Computed values

r2SCAN run on Pt3Pd2In in Fddd, under 10 GPa pressure finished: lattice parameter a = 5.599 Å, b lattice parameter = 7.791 Å, unit cell dimension c = 16.66 Å, crystal density = 16.68 g/cm³, mean NN distance = 2.742 Å, minimum first-shell distance around In = 2.755 Å
r2SCAN run on CaCePd2As2 in Pnnm (remark: doubtful: the gap is so narrow that the bands may be crossed or inverted) finished: calculated energy gap = 0.14 eV
rev-vdW-DF2 run on NbV2Se4Te2 in P3m1 finished: volume per atom = 22.8 Å³/atom
HSE06 run on CuSbAs2 in I-42d, biaxially strained by -3% in the (001) plane finished: calculated energy gap = 0.00 eV
rev-vdW-DF2 run on ZrTiSe3Te in Cm, under 4.5 GPa pressure finished: average DOS within approximately ±0.2 eV of the Fermi level = 0.284 states/eV per atom
SG4 run on YGaSnSi in P4/mmm finished: volume per atom = 20.3 Å³/atom
HSE06 run on Pd3S in Cmcm, uniaxial [100] strain of -1.5% finished: volume per atom = 15.7 Å³/atom
PBEsol+DMFT run on TiCo5 in F-43m finished: maximum dynamically screened moment of a d shell in the paramagnetic state = 1.381 μ_B, highest instantaneous on-site magnetic moment of the d electrons = 1.780 μ_B, mass enhancement factor = 2.756
BEEF-vdW run on gold(I) iodide (AuI) in Cmcm (remark: doubtful: it relaxed to a cell whose proportions differ from the given one's by over 8%) finished: calculated energy gap = 2.23 eV
SevenNet-0+D3(BJ) (machine-learned potential) run on CClN in I4mm, at 1.5 GPa finished: volume per atom = 18.7 Å³/atom; vs experiment: CClN (Pmmn) at ambient pressure: volume = 21.63 Å³/atom (diffraction)
r2SCAN+D3(BJ) run on HgN6 in P2_1/c (remark: doubtful: it includes the strain energy of another functional's geometry) finished: enthalpy of formation = 0.66 eV/atom; vs experiment: HgN6 (Pca21): formation enthalpy = 141.5 kcal/mol
PET-OMat-S (machine-learned potential) run on Rb2TiBr4I2 in C2/m (remark: without LO-TO splitting) finished: maximum zone-center phonon frequency (no LO-TO splitting) = 249 cm-1
PET-MAD-S 1.6 (machine-learned potential) run on CaIr2Ga2 in P4/mbm finished: compression modulus = 153 GPa
PBEsol run on BeHg4Se5 in I-4 finished: calculated energy gap = 0.00 eV
PET-MAD-S 1.6 (machine-learned potential) run on MgLi2SnSe4 in I-4 finished: elastic modulus C44 = 22.40 GPa, ν_VRH = 0.301, polycrystalline longitudinal sound velocity = 3.706 km/s, polycrystalline shear wave velocity = 1.978 km/s, elastic-constant Debye temperature TD = 222.6 K
r2SCAN run on SrAu3 in R-3m finished: crystal density = 11.67 g/cm³, mean NN distance = 2.887 Å, lattice parameter a = 4.693 Å, unit cell dimension c = 15.19 Å, mean Au-site bond distance (CN = 6) = 2.861 Å
r2SCAN run on WFePt6 in P4/mmm finished: enthalpy of formation = -0.26 eV/atom
HSE06+D3 run on AgNCO in P21/m (remark: doubtful: it relaxed to a cell whose proportions differ from the given one's by over 8%) finished: volume per atom = 15.9 Å³/atom; vs experiment: volume = 14.89 Å³/atom (diffraction)
HSE06 run on LaZrP2 in R-3m (remark: doubtful: it includes the strain energy of another functional's geometry) finished: enthalpy of formation = -1.64 eV/atom
HSE06 run on KHg2F5 in Immm finished: calculated energy gap = 3.17 eV
PET-OMat-S (machine-learned potential) run on InCuS in R-3m finished: volume per atom = 23.6 Å³/atom
HSE06+D3 run on InSiS3 in P-31m, uniaxial [1-100] strain of +3% finished: calculated Eg^dir = 2.882 eV, energy relative to the unstrained structure = 6.251 meV atom⁻¹, σ_uniaxial (tensile > 0) = 2.951 GPa
HSE06 run on In2Al4PSb5 in P3m1, on the lattice of In2Ga4PSb5 finished: calculated energy gap = 0.28 eV
HSE06 run on CoIr3 in I4/mmm, lattice fixed to that of CoPt3 finished: magnetic moment per atom = 0.72 μ_B/atom
PBEsol run on lithium tetraselenophosphate (Li3PSe4) in Pmn2_1, biaxially strained by -0.8% in the (010) plane (remark: doubtful) finished: hole eff. mass (directional harmonic avg.) = 1.245 m0
HSE06 run on Co3IrGe4 in C2/m finished: calculated energy gap = 0.00 eV
r2SCAN run on Cd2As3I in C2/c, biaxially strained by -1% in the (010) plane finished: hole eff. mass (directional harmonic avg.) = 0.515 m0, energy relative to the unstrained structure = 1.351 meV atom⁻¹, mean in-plane normal stress in the tension-positive convention = -0.689 GPa
OFR2 run on Ba2Fe2OSe2F2 in I4/mmm (remark: doubtful: it includes the strain energy of another functional's geometry) finished: enthalpy of formation = -2.09 eV/atom
SCAN+rVV10 run on Sr2Cu2Cr2TeS5 in Pm (remark: doubtful) finished: hole eff. mass (directional harmonic avg.) = 1.072 m0
PBEsol+SOC run on PrNi5 in P6/mmm (remark: doubtful) finished: magnetic moment per atom = 0.00 μ_B/atom
HSE06 run on Ti2CoZn in P4/mmm (remark: without LO-TO splitting) finished: maximum zone-center phonon frequency (no LO-TO splitting) = 297 cm-1
PET-OMat-S (machine-learned potential) run on In2Au4SbBi in Fmmm (remark: doubtful: it relaxed to a cell whose proportions differ from the given one's by over 8%; without LO-TO splitting) finished: maximum zone-center phonon frequency (no LO-TO splitting) = 126 cm-1